{"compound": "tetragonal AgCuSn4 intermetallic", "space_group": "P4/mmm", "method": "LDA", "energy of formation [eV/atom]": 0.08}
{"compound": "rhombohedral K3NbSeTe3", "space_group": "R3m", "method": "AM05", "energy of formation [eV/atom]": -0.89}
{"compound": "tetragonal B4AsBi3", "space_group": "I-42m", "method": "HSE06", "energy of formation [eV/atom]": 0.59}
{"compound": "monoclinic Ag2In2S3Se", "space_group": "C2", "method": "PBEsol", "energy of formation [eV/atom]": -0.42}
{"compound": "TaVNb2W2C6", "space_group": "Amm2", "method": "BEEF-vdW", "energy of formation [eV/atom]": -0.30}
{"compound": "cubic Ni2CoGa intermetallic", "space_group": "F-43m", "method": "OFR2", "energy of formation [eV/atom]": -0.16}
{"compound": "tetragonal Cr2In intermetallic", "space_group": "I4/mmm", "method": "HSE06", "energy of formation [eV/atom]": 0.97}
{"compound": "tetragonal PdCuZn intermetallic", "space_group": "I4mm", "method": "AM05", "energy of formation [eV/atom]": -0.29}
{"compound": "Ti4InGeC2", "space_group": "P-6m2", "method": "PBEsol", "energy of formation [eV/atom]": -0.84}
{"compound": "tetragonal RuGa2 intermetallic", "space_group": "I4/mmm", "method": "LDA", "remark": "doubtful: it includes the strain energy of another functional's geometry", "energy of formation [eV/atom]": -0.35, "experiment": "RuGa2 (Fddd): formation enthalpy -123 kJ/mol (give or take 0.017, by direct synthesis calorimetry)"}
{"compound": "cubic francium potassium yttrium iodide (Fr2KYI6)", "space_group": "Fm-3m", "method": "r2SCAN+SOC", "energy of formation [eV/atom]": -1.84}
{"compound": "tetragonal VIr", "method": "HSE06", "energy of formation [eV/atom]": -0.59}
{"compound": "rhombohedral scandium magnesium aluminum oxide (ScMg3AlO6)", "space_group": "R3m", "method": "PBEsol", "energy of formation [eV/atom]": -2.98}
{"compound": "tetragonal ordered Pt3Si0.5Ge0.5", "space_group": "I-42m", "method": "PBEsol", "energy of formation [eV/atom]": -0.43}
{"compound": "tetragonal CuHf2Bi3 intermetallic", "space_group": "P-4m2", "method": "HSE06", "energy of formation [eV/atom]": -0.15}
{"compound": "orthorhombic ordered InAs0.2Sb0.8", "space_group": "Imm2", "method": "PBEsol", "energy of formation [eV/atom]": -0.09}
{"compound": "tetragonal Mg4AuAl intermetallic", "space_group": "I422", "method": "SCAN", "energy of formation [eV/atom]": -0.37}
{"compound": "orthorhombic zirconium tin carbide (ZrSn2C3)", "space_group": "Imm2", "method": "LDA", "remark": "doubtful: it includes the strain energy of another functional's geometry", "energy of formation [eV/atom]": 0.52}
{"compound": "tetragonal HfTi2Au intermetallic", "space_group": "P4/mmm", "method": "r2SCAN", "energy of formation [eV/atom]": -0.24}
{"compound": "orthorhombic Hg4SSe2Te", "space_group": "Cmmm", "method": "SevenNet-l3i5 (machine-learned potential)", "energy of formation [eV/atom]": -0.02}
{"compound": "FeCu2In4", "space_group": "I4/mmm", "method": "HSE06", "remark": "not the ground state", "energy of formation [eV/atom]": 0.08}
{"compound": "tetragonal Sr2CuInO3S", "space_group": "P4/nmm", "method": "SevenNet-0 (machine-learned potential)", "energy of formation [eV/atom]": -1.83}
{"compound": "cubic TiMo2V intermetallic", "space_group": "F-43m", "method": "HSE06", "energy of formation [eV/atom]": -0.02}
{"compound": "orthorhombic Mo2Ru3Al intermetallic", "space_group": "Cmmm", "method": "r2SCAN", "energy of formation [eV/atom]": -0.18}
{"compound": "orthorhombic ZrSiC2", "space_group": "Pmn2_1", "method": "HSE06", "remark": "doubtful: it includes the strain energy of another functional's geometry", "energy of formation [eV/atom]": -0.23}
{"compound": "Li3As", "space_group": "P63/mmc", "method": "r2SCAN", "energy of formation [eV/atom]": -0.81, "experiment": "formation enthalpy -340 kJ/mol"}
{"compound": "trigonal NaGaSbH", "space_group": "P3m1", "method": "r2SCAN", "energy of formation [eV/atom]": -0.32}
{"compound": "hexagonal scandium indium sulfide (ScInS2)", "space_group": "P6_3/mmc", "method": "PBEsol", "energy of formation [eV/atom]": -1.36}
{"compound": "rhombohedral sodium rhodium bromide (NaRhBr6)", "space_group": "R-3", "method": "LDA", "remark": "doubtful: it includes the strain energy of another functional's geometry", "energy of formation [eV/atom]": -0.81}
{"compound": "monoclinic magnesium lanthanum titanium oxide (MgLa2TiO6)", "space_group": "C2/m", "method": "vdW-DF2", "remark": "doubtful: it includes the strain energy of another functional's geometry", "energy of formation [eV/atom]": -3.62}
{"compound": "Mo3N2", "space_group": "R-3c", "method": "PBEsol", "energy of formation [eV/atom]": -0.45}
{"compound": "tetragonal ScRhPt2 intermetallic", "space_group": "P4/mmm", "method": "optB88-vdW", "energy of formation [eV/atom]": -0.98}